Calculated properties

| Crystal | Symmetry | Case | Functional | Remark | Result | experiment |
|---|---|---|---|---|---|---|
| delta-TiCu | P4/mmm | - | DFT-PBEsol | - | crystallographic density D_x 6.785 g/cm³; mean distance to the closest neighbouring atom 2.659 Å; unit-cell parameter a 2.659 Å; lattice parameter c 3.857 Å; ⟨d⟩ from the Ti site to its 12 NNs 2.682 Å | a = 3.14, c = 2.856 Å (diffraction); TiCu (amorphous): density = 6.25 g/cm³ |
| L12 LaPd3 | Pm-3m | - | DFT (LDA) | - | density of states N(E) averaged over approximately E_F ± 0.4 eV 0.307 states/eV per atom | - |
| rocksalt RbBr | - | - | DFT-PBEsol | - | calculated band gap 4.2 eV | band gap = 7.4 eV (rocksalt) |
| A15 Ta3Sn | - | - | DFT-PBEsol | - | crystallographic density D_x 15.08 g/cm³; mean distance to the closest neighbouring atom 2.708 Å; unit-cell parameter a 5.262 Å; ⟨d⟩ from the Sn site to its 12 NNs 2.941 Å | a = 5.28 Å (A15, high state of order) |
| LiNi2Sn | Fm-3m | - | DFT (r2SCAN) | - | density of states N(E) averaged over approximately E_F ± 0.2 eV 0.601 states/eV per atom; mean Fermi speed 5.415 10⁵ m/s; G_Hill 28.64 GPa; Young's modulus E in the Hill approximation 79.78 GPa; elastic tensor component C11 128.8 GPa; elastic tensor component C12 122.1 GPa | - |
| ζ′-Au5Sn | - | +1.6% uniaxial strain parallel to [0001] | DFT-PBEsol | doubtful | elastic strain energy 1.627 meV/atom | - |
| AuAlGa | F-43m | - | PET-OMAD-S (machine-learned potential) | - | cell volume per atom 18 Å3/atom | - |
| BaAlSiH | P3m1 | - | PBE0@PBE | - | calculated band gap 1.7 eV | - |
| SrAlSiH | P3m1 | -0.75% biaxial strain in the (0001) plane | DFT-PBEsol | - | cell volume per atom 18 Å3/atom | - |
| white tin (Sn) | - | at 1 GPa | LDA+SOC | - | density of states N(E) averaged over approximately E_F ± 0.2 eV 0.442 states/eV per atom; mean Fermi speed 13.04 10⁵ m/s | - |
| zincblende GaSb | - | -2% isotropic strain within the (001) plane | PBE+SOC | - | elastic strain energy 6.154 meV/atom; direction-averaged in-plane stress σ_ip (positive for tension) -1.637 GPa | - |
| HfTi2C2N | P-3m1 | - | DFT (LDA) | - | density of states N(E) averaged over approximately E_F ± 0.2 eV 0.240 states/eV per atom | - |
| CoNiAl2 | P4/mmm | - | DFT (LDA) | - | magnetization M 0.0 μ_B/atom | - |
| RuAu | P-6m2 | - | DFT (LDA) | - | lowest optical phonon frequency at Γ (imaginary shown as negative) 105.8 cm-1 | - |
| B2 ScPt | Pm-3m | - | DFT (r2SCAN) | - | formation enthalpy -1.3 eV atom⁻¹ | formation enthalpy = -1.086 eV/atom |
| GaAlN2 | R-3m | - | PET-MAD-S 1.6 (machine-learned potential) | - | G_Hill 173.3 GPa; Young's modulus E in the Hill approximation 423.7 GPa; elastic tensor component C11 546.0 GPa; elastic tensor component C12 137.3 GPa; elastic tensor component C13 80.79 GPa; elastic tensor component C33 601.4 GPa | - |
| ZrTaC2 | P4/mmm | - | DFT (LDA) | - | calculated band gap 0.0 eV | - |
| zincblende GaP | - | - | PBE+rVV10L | doubtful | electron band mass 0.32 m_e | electron mass = 0.35 m_e (zincblende, X minimum) |
| hcp Mg | P63/mmc | at 2 GPa | PET-OMAD-S (machine-learned potential) | - | incompressibility 43 GPa | Mg (P63/mmc) at ambient pressure: bulk modulus = 35.4 GPa (isothermal) |
| clausthalite (PbSe) | - | - | DFT-PBEsol | - | unit-cell parameter a 6.104 Å; crystallographic density D_x 8.359 g/cm³; mean distance to the closest neighbouring atom 3.052 Å; average distance between Pb and its 6 nearest neighbours 3.052 Å | a = 6.124 Å (halite, 298 K), density = 8.26 g/cm³ (rock salt) |
| rock-salt TiN | Fm-3m | +3.6% uniaxial strain along [001] | GFN1-xTB (tight binding) | - | elastic strain energy 9.855 meV/atom; uniaxial stress (+ tensile, − compressive) 8.406 GPa | - |
| B2 PdCu | Pm-3m | -1% uniaxial strain parallel to [110] | DFT-PBEsol | - | lowest optical phonon frequency at Γ (imaginary shown as negative) 219.2 cm-1; λ_ep 0.115; average distance an electron travels between collisions at room temperature 27.37 nm | - |
| RhIrAl2 | P4/mmm | - | DFT-PBE | - | density of states N(E) averaged over approximately E_F ± 0.2 eV 0.278 states/eV per atom; mean Fermi speed 4.485 10⁵ m/s | - |
| SrCP2 | R-3m | - | DFT (r2SCAN) | - | directionally averaged hole effective mass (harmonic mean) 0.300 m_e | - |